PBE run on NbVF₆ (space group Fm-3m, No. 225) finished: mass per unit volume = 3.25 g/cm^3, E_hull (compound itself excluded from the hull) = 44 meV atom⁻¹, cohesive energy of the solid = 5.24 eV per atom, total density of states (TDOS) at EF = 0.42 per eV per atom
PBEsol run on MnSbO₄ (space group P2/c, No. 13) finished: mass per unit volume = 6.18 g/cm^3, total density of states (TDOS) at EF = 0.17 per eV per atom
r²SCAN+U run on Ca2MnVO6 (space group P21/c) finished: maximum local moment m_max = 3.23 μ_B, μ0M = 0.43 T, Fermi-level spin polarization magnitude = 100 %, magnetic energy difference ΔE = E_other − EFM (lowest-energy other order) = 8 meV per magnetic atom
HSE06 run on Li₈O(BO₃)₂ (space group P-1, No. 2) finished: theoretical minimum vertical gap between the valence and conduction bands = 6.42 eV
HSE06 run on Tl₂Cd₃Se₄ (space group P4₂/nnm, No. 134) finished: theoretical energy band gap = 1.9 eV
PBE run on TiO₂ (space group I4/m, No. 87) finished: formation energy per atom = -3.0 eV per atom; vs experiment: TiO2 (rutile, P42/mnm): formation enthalpy = -944 kJ/mol (298.15 K)
r2SCAN run on Cs₂CrO₄ (space group C2/m, No. 12) finished: formation energy per atom = -2.1 eV per atom; vs experiment: Cs2CrO4 (Pnma): formation enthalpy = -341.45 kcal/mol, or -2.1152 eV/atom (298.15 K, solution calorimetry)
r²SCAN+U run on NaMnVO₄ (space group Cmcm, No. 63) finished: formation energy per atom = -2.3 eV per atom
r²SCAN+rVV10 run on Na₄Zn₃Ge₂P₃ (space group P3m1, No. 156) finished: mass per unit volume = 3.52 g/cm^3, E_hull (compound itself excluded from the hull) = 38 meV atom⁻¹, cohesive energy of the solid = 2.76 eV per atom, total density of states (TDOS) at EF = 0.06 per eV per atom
r2SCAN run on ScMgAlC₂ (space group P3m1, No. 156) finished: B0 = 103 GPa
PBEsol+DMFT at 600 K run on FeCl₂ (space group C2/m, No. 12), double counting: following, kelvin: 600 finished: magnetic-ion contribution to the states at the poorer edge of that gap = 94 %
r²SCAN+rVV10 run on (H₃O)KSO₄ (space group P2₁/c, No. 14) finished: formation energy per atom = -1.5 eV per atom
r2SCAN run on CaFeSi (space group P4/nmm, No. 129) finished: mass per unit volume = 3.57 g/cm^3, E_hull (compound itself excluded from the hull) = 49 meV atom⁻¹, cohesive energy of the solid = 4.17 eV per atom, total density of states (TDOS) at EF = 0.09 per eV per atom
r2SCAN run on Rb₃AgO (space group Pm-3m, No. 221) finished: magnetic moment = 0.0 Bohr magnetons per atom
r²SCAN+U run on Sr₂CoO₃Cl (space group I4mm, No. 107) finished: maximum local moment m_max = 2.71 μ_B, μ0M = 0.00 T, magnetic energy difference ΔE = E_other − EFM (lowest-energy other order) = -222 meV per magnetic atom; vs experiment: Sr2CoO3Cl (P4/nmm): ordered moment = 2.82 μB (for Co, 3 K, neutron powder diffraction)
r²SCAN+rVV10 run on RbCaCl3 (space group R-3c) finished: mass per unit volume = 2.60 g/cm^3, E_hull (compound itself excluded from the hull) = 8 meV atom⁻¹, cohesive energy of the solid = 4.03 eV per atom
optB86b-vdW run on (PO₂I₂)(P₂I₅) (space group P1, No. 1) finished: V/N = 37 Å³ per atom
r²SCAN+rVV10 run on CuFeCl₆ (space group R3, No. 146) finished: formation energy per atom = -0.9 eV per atom
PBEsol against the same mixture run on LaNiSb (space group P6₃/mmc, No. 194), compare: mixture finished: PBEsol decomposition energy ΔE_decomp (compound minus competing-phase mixture) = -46 meV atom⁻¹
a learned potential run on Hg₂FeWO₆ (space group P-1, No. 2) finished: relative energy ΔE of the most stable other search candidate vs. this crystal (both optimised with a machine-learned potential alone) = -65 meV atom⁻¹
r2SCAN run on GdHg₃ (space group Pm-3m, No. 221) finished: V/N = 24 Å³ per atom
r²SCAN+rVV10 run on Bi3O2Se3 (space group I4/mmm) finished: V/N = 23 Å³ per atom
HSE06 run on K4PdP2Cl2 (space group Ima2) finished: theoretical minimum vertical gap between the valence and conduction bands = 2.09 eV
PBE run on Na₃VS₄ (space group I-43m, No. 217) finished: theoretical minimum vertical gap between the valence and conduction bands = 1.03 eV; vs experiment: Na3VS4 (P-421c): optical gap = 2.1 eV (roughly, at an unstated temperature, by diffuse reflectance, on a powder)